## orthorhombic VPd5 (Cmmm), (010) face, film thickness 22.8 Å
r²SCAN results
average nearest-neighbor distance ⟨dNN⟩: 2.695 angstrom
slab thickness d between the centres of the outermost atoms: 21.20 angstrom
minimum nearest-neighbour distance: 2.660 angstrom

## cubic Ba3MgO (Pm-3m), neutral Mg vacancy, 40-atom cell, μi = μi(pure element)
r²SCAN results
remark: doubtful: it includes the strain energy of another functional's geometry
formation energy: 0.70 eV

## ilmenite-type zinc metastannate
DD-r2SCANH results
computed largest energy gap near the Fermi level: 4.355 eV
computed electronic gap between occupied and empty levels: 4.355 eV
measured: band gap 3.7 eV (powder, optical absorption)

## cubic V12AlSn3 (Fm-3)
r²SCAN results
atomic volume: 14.7 Å^3/atom

## orthorhombic In2AlN2As (Imm2), substitutional Sn on the In site, 1 in every 10 substituted
r²SCAN results
DOS near EF (about ±0.4 eV): 0.101 states/eV per atom

## tetragonal BaGd2PdO5 (P4/mbm)
DD-RSH-CAM results
computed largest energy gap near the Fermi level: 5.175 eV
computed electronic gap between occupied and empty levels: 5.175 eV
maximum local spin moment: 6.977 μB

## rhombohedral HNiOCl (R3m), (010) face, film thickness 4.9 Å
HISS results
net magnetic moment μ: 0.50 μB/atom

## tetragonal Ti4AuAg (P4/mmm), neutral Ag antisite on the Ti site (next to 4 Ag and 8 Ti), 24-atom cell, μi = μi(pure element)
r²SCAN results
formation energy: 0.95 eV